formula, symmetry, system, method, remark, result, experimental value
LuI3, P63/m, +1.8% shear strain between [0001] and [11-20], rev-vdW-DF2, -, hole mass (harmonic mean over directions) 0.435 m_e; energy relative to the unstrained cell 0.407 meV/atom; shear stress 0.178 GPa, -
Al4Co3, #139, -, PBEsol+DMFT, -, largest lasting moment of a d shell in the paramagnet 0.518 μB; largest instantaneous moment of a d shell 1.417 μB; mass enhancement of the quasiparticles 1.997, -
SnCoLa2, #62, -, HSE06 hybrid DFT, -, density of states within about 0.4 eV of the Fermi level 0.507 states/eV per atom; spin polarisation near the Fermi level -7.41 %; largest spin moment on one atom 1.727 μB, -
wurtzite cadmium telluride, -, -, GLLB-SC, -, hole mass (harmonic mean over directions) 0.243 m_e, CdTe (F-43m): hole mass = 0.63 m_e
C5FeO5, #15, at 1 GPa, rVV10, -, volume 14 Å³/atom, C5FeO5 (C2/c) at ambient pressure: volume = 16.01 Å³/atom (diffraction)
Sn6CuAu3Ni2, #163, -, PET-MAD-S 1.6 (machine-learned potential), -, volume 20 Å³/atom, -
AgBaTeF, #129, -, SOGGA, -, formation energy -2.0 eV/atom, -
Ag2GeTe3, Cmc21, -3% biaxial strain in the (100) plane, GGA-PBEsol, -, "energy relative to the unstrained cell 11.91 meV/atom; mean in-plane stress, positive in tension -1.964 GPa", -
C10Cl4N4S4, P21/c, -, rVV10, -, lowest optical phonon at the zone centre (negative if imaginary) 32.06 cm⁻¹, -
Al5B2P2As5, #160, "+3% biaxial strain in the (0001) plane, other dimensions held", SCAN, -, hole mass (harmonic mean over directions) 0.262 m_e, -
Mg4Rb2Cs2Sb3As, #107, on the lattice of Cs2K2Mg4Sb3As, PET-OMAD-S (machine-learned potential), -, elastic constant C44 8.09 GPa; Poisson's ratio (Hill average) 0.271; longitudinal speed of sound in a polycrystal 3.098 km/s; transverse speed of sound in a polycrystal 1.736 km/s; elastic Debye temperature 180.5 K, -
InGaSe2, Fd-3m, -, GGA-PBEsol, -, density of states within about 0.4 eV of the Fermi level 0.364 states/eV per atom; shear modulus (Hill average) 17.75 GPa; Young's modulus (Hill average) 48.20 GPa; highest zone-centre vibration of the computed cell 153.4 cm⁻¹; energy relative to the P4/mmm order -12.30 meV/atom; Poisson's ratio (Hill average) 0.358, -
PdTeO3, #11, -1% biaxial strain in the (001) plane, rev-vdW-DF2, -, volume 15 Å³/atom, -
Al2ScGaN4, #119, -, vdW-DF3-opt1, -, volume 9 Å³/atom, -
AgK5O2Te, #123, -, HISS, -, lowest optical phonon at the zone centre (negative if imaginary) 67.96 cm⁻¹, -
Mn4GaZn, Cmmm, -, SevenNet-l3i5 (machine-learned potential), -, volume 12 Å³/atom, -
wurtzite cadmium sulfide, #186, started as wurtzite, SevenNet-l3i5 (machine-learned potential), -, volume 26 Å³/atom, volume = 25.12 Å³/atom (diffraction)
Pb4HgS5, #166, -, vdW-DF-cx, -, formation energy -0.7 eV/atom, -
Pd2IrGe4, #2, "+2% uniaxial strain along [001], other dimensions held", r2SCAN meta-GGA, -, mean distance to the nearest neighbour 2.523 Å; shortest distance from Ge to its first shell of neighbours 2.502 Å; longest distance from Ge to its first shell of neighbours 2.672 Å, -
Co4RuNb, #216, -, TM, -, magnetic moment 1.1 μB/atom, -
C2H4N4, P21/c, at 1.5 GPa, HSE06+D3(BJ), -, calculated smallest direct gap 6.357 eV; hole mass (harmonic mean over directions) 6.022 m_e, -
W3Si2, #127, on the lattice of Nb3Si2, PET-OMat-S (machine-learned potential), -, shear modulus (Hill average) 33.53 GPa; Young's modulus (Hill average) 93.44 GPa; elastic constant C11 189.7 GPa; elastic constant C12 117.2 GPa; elastic constant C13 133.1 GPa; elastic constant C33 166.8 GPa, -
carbon diselenide, #166, -, rVV10, -, hole mass (harmonic mean over directions) 0.638 m_e; elastic constant C11 12.83 GPa; elastic constant C12 9.52 GPa; elastic constant C13 1.50 GPa; elastic constant C33 34.65 GPa, -
RbK5P2, P3m1, -, r2SCAN-L, doubtful, hole mass (harmonic mean over directions) 1.871 m_e, -